DFT results

1. ZrTiB4 (P6/mmm), 2 + 2 superlattice: DFT-PBEsol ρ(300 K) 6.2 μΩ cm
2. BaAuCdGe2 (I-4m2, No. 119): DFT-r2SCAN ρ(300 K) 27.6 μΩ cm
3. Cu3Zn (P-6m2, No. 187): DFT-r2SCAN ρ(300 K) 3.7 μΩ cm
4. MnP-type WP: DFT-PBEsol ρ(300 K) 34.8 μΩ cm [observed: resistivity 40 μΩ cm (orthorhombic MnP-type (B31), single crystal, 295 K, four-probe resistivity)]